First-principles data

HSEsol predicts that Mn2CoZnF8 (P2/m) has a maximum local spin moment of 4.646 μB.
DFT (PBE) gives BaSrZn2O2S2(010) surface (Amm2) (d_slab = 9.6 Å) a conduction band minimum below the vacuum level of 1.97 eV.
DFT (PBEsol) predicts that a freestanding sheet of Mg2Fe2Cl2I5Br has an E_vac − EF of 5.00 eV.
DFT (r2SCAN) gives a neutral vacant Si site (next to 3 Ni, 1 Pt and 5 Ti) in Ti2PtNiSi2 (Pmn21) (supercell size: 24 atoms, reference: pure elements) a defect formation energy of 3.80 eV.
r2SCAN+D3(BJ) gives a freestanding sheet of ordered MoS1.5Te0.5 (Cm) (thickness 1 layer) an ionization potential of 5.58 eV.
DFT (PBE) gives the (010) surface of Al2InGa2P3As2 (Cm) (8.0 Å film) an average nearest-neighbor distance of 2.400 angstrom, a film thickness measured between the outermost atomic centers of 6.883 angstrom and a smallest interatomic separation of 2.342 angstrom.
HSE06@PBE predicts that LaNbO4 (I41/a) has a calculated direct band gap of 6.236 eV. When LaNbO4 (C2/c) is measured, the optical gap is 4.35 eV (from a fit that allows for excitons, at an unstated temperature, by diffuse reflectance, on a powder).
rev-vdW-DF2 predicts that a freestanding sheet of ordered MoS1.5Se0.5 (C2/m) (3-layer stack) (remark: doubtful) has a conduction band minimum below the vacuum level of 4.28 eV.
DFT (PBE) predicts that RuIr (P-6m2) has a heat of formation of -0.04 eV atom⁻¹.
r2SCAN+D3(BJ)-ATM predicts that neutral antisite Ga on the Sb sublattice (next to 2 Ga and 2 In) in In5Ga2AlSb8 (Amm2) (supercell size: 32 atoms, reference: pure elements) (remark: doubtful: it includes the strain energy of another functional's geometry) has a defect formation energy of 1.49 eV.
DFT (PBEsol) gives Li2InGaO4 (P-3m1) a hole effective mass mh* harmonically averaged over directions of 1.451 m_0.
DFT (PBEsol) predicts that MnCoGe(11-20) surface (P63/mmc) (d_slab = 4.0 Å) has a magnetization M of 1.37 Bohr magnetons per atom.